Computed values

| formula | space group | system | method | remark | VBM depth below vacuum [eV] | expt. |
|---|---|---|---|---|---|---|
| GeS | P3m1 | sheet, 2 layers | HSEsol | doubtful | 6.76 | GeS (orthorhombic layered, Pnma): ionisation energy = 5.74 eV (XPS) |
| (100) Cs2SbOF5 surface | I4mm, tetragonal | slab thickness = 9.5 Å | r²SCAN+D3(BJ) | - | 6.31 | - |
| (001) ReO3-type ZrCaF6 surface | - | slab thickness = 8.5 Å | N12 | - | 9.82 | - |
| Lu2Te3 (lutetium telluride) | Fddd, orthorhombic | (001) surface plane, slab thickness = 18.9 Å | HSE06 | - | 5.34 | - |
| (100) CuYSTe surface | P2_1/c, monoclinic | slab thickness = 12.4 Å | vdW-DF | - | 4.14 | - |
| PbSnS2 (lead tin sulfide) | Pmmn, orthorhombic | (010) surface plane, slab thickness = 5.8 Å | PBEsol | - | 4.30 | - |
| (110) VGeO4 surface | I4_1md, tetragonal | slab thickness = 8.9 Å | HSE06 | - | 7.65 | - |
| MgZrN2 (magnesium zirconium nitride) | - | (001) film, thickness ≈ 11 Å, indexed as {11-20} in the underlying hexagonal cell | rev-vdW-DF2 | - | 3.90 | - |
| (110) Sc4GeTe4 surface | C2/m, monoclinic | slab thickness = 11.3 Å | LDA | - | 4.68 | - |
| LiTl2GaF6 | P-3m1 | (11-20) surface, 8.8 Å film | r²SCAN | - | 7.47 | - |
| Sr2HfTe4 (strontium hafnium telluride) | Pbam, orthorhombic | (010) surface plane, slab thickness = 13.1 Å | r²SCAN | - | 4.68 | - |
| Fr2ScInCl6 | Fm-3m | (110) surface, 15.4 Å film | HSE06 | - | 6.47 | - |
| YInO3 (yttrium indium oxide) | Pnma, orthorhombic | (001) surface plane, slab thickness = 8.2 Å | HSE06 | - | 6.82 | - |
| NaLiZnO2 (sodium lithium zinc oxide) | C2/m, monoclinic | (100) surface plane, slab thickness = 5.3 Å | LDA | - | 4.20 | - |
| Sn2PtS6 (tin platinum sulfide) | - | V_S^0 defect (next to 1 Pt and 2 Sn) in a sheet, 27 atoms per supercell | r²SCAN | doubtful | 5.84 | - |
| Li3AlGa2O6 | Cm | (010) surface, 4.6 Å film | PBEsol | - | 6.25 | - |